First-principles data

Formula  Space group  Case  Theory  Remark  Result  experiment
KLiMnO$_{2}$  C2/m, No. 12  without spin polarization  LDA+U  doubtful: it includes the strain energy of another functional's geometry  total energy relative to the ferromagnetically initialized calculation 3586 meV per Mn atom  -
Zr2Al3  Fdd2  -1% biaxial strain in the (001) plane  MS-B86bl  -  optical reflectivity at a wavelength of 589 nm 51.28 %; refractive index n (λ = 589 nm) 3.446; absorption index k at 589 nm 2.920; refractive index n (λ = 193 nm) 1.525; absorption index k at 193 nm 2.744  -
cubic KOsO$_{3}$  -  -  RPA@r2SCAN  -  heat of formation -1.3 eV/atom  -
B3NP2  P3m1  -  r2SCAN  -  computed energy band gap 1.1 eV  -
Ta3TiC2Si2  P3m1  -  HSEsol  -  density of states within about 0.2 eV of the Fermi energy 0.310 states/eV per atom  -
TaWCSi  R3m, No. 160  -  r2SCAN  -  D$_{calc}$ 12.40 g/cm³; mean NN distance 2.272 angstrom; lattice parameter a 3.105 angstrom; c lattice constant 19.47 angstrom; average nearest-neighbor distance at the 3-coordinate Ta site 2.169 angstrom  -
Nb$_{3}$AlN  Cmcm, No. 63  -  r2SCAN  -  Debye characteristic temperature from elastic data 491.2 K  -
LiAg$_{2}$SbCl$_{6}$  R3, No. 146  -  PET-MAD-S 1.6 (machine-learned potential)  without LO-TO splitting  highest optical phonon frequency at Γ 255 cm-1  -
NdMgPO  R-3m, No. 166  -  HSE06  -  maximum local spin moment 2.822 μB  -
In2Si2O7  Fd-3m  +5.4% shear strain between [001] and [110]  r2SCAN  -  conduction-band effective mass 0.31 m0  -
Co$_{3}$Cu$_{2}$Ni  C2/m, No. 12  -  EAM (force field)  -  atomic volume 11 Å³ per atom  -
Nb$_{5}$Ru  Cmmm, No. 65  -  SevenNet-l3i5 (machine-learned potential)  -  atomic volume 18 Å³ per atom  -
CrMn$_{2}$Ir$_{3}$  Amm2, No. 38  -  r2SCAN  doubtful: a missing or small moment may come from starting with too little spin, or none  atomic volume 13 Å³ per atom  -
Au$_{5}$Zn$_{4}$Ge  P4/mmm, No. 123  at 16 gigapascals  PBEsol  -  volume change -8.931 %  -
K2NaLaF6  No. 127  -  PBEsol  -  atomic volume 18 Å³ per atom  -
CaMgGe  P-62m, No. 189  -  PBEsol  -  atomic volume 23 Å³ per atom  -
KBa2BiO5  Immm  -1.5% biaxial strain in the (010) plane, other dimensions held  MACE-MPA-0 (machine-learned potential)  -  ΔE vs. the undeformed cell 4.931 meV atom⁻¹; mean biaxial stress (tension positive) -2.729 GPa  -
V$_{2}$MoNi  P4/mmm, No. 123  -  PBEsol  -  elastic tensor component C$_{13}$ 190.8 GPa; elastic tensor component C$_{33}$ 316.3 GPa; elastic tensor component C$_{44}$ 89.11 GPa; Voigt-Reuss-Hill Poisson ratio ν$_{VRH}$ 0.338; longitudinal sound speed in the polycrystalline material 6.418 km s⁻¹; shear sound speed (polycrystalline) 3.175 km s⁻¹  -
C$_{4}$H$_{6}$Se  C2/c, No. 15  -  HSE06+D3(BJ)  -  heat of formation 0.1 eV/atom  -
TaCo$_{2}$  Fd-3m, No. 227  +1.5% equibiaxial strain in (001)  AM05  -  atomic volume 12 Å³ per atom  unstrained TaCo2 (Fd-3m): volume 12.59 Å³/atom (diffraction)
Ge$_{3}$AsO$_{4}$F$_{3}$  R3, No. 146  -  r2SCAN  -  atomic volume 17 Å³ per atom  -
ZrCuGe  I4/mmm, No. 139  -  PBEsol  -  atomic volume 16 Å³ per atom  -
La2ScInN  P4/mmm  -  PBEsol  -  density of states within about 0.2 eV of the Fermi energy 0.700 states/eV per atom; G$_{Hill}$ 46.08 GPa; polycrystalline Young's modulus (Hill) 116.2 GPa; elastic tensor component C$_{11}$ 160.0 GPa; elastic tensor component C$_{12}$ 20.76 GPa; elastic tensor component C$_{13}$ 57.25 GPa  -
KAgTlAlS$_{4}$  I-4, No. 82  -  HSE06  -  computed lowest direct bandgap 2.584 eV; direction-averaged hole mass m$_{h}$ (harmonic mean) 1.265 m0  -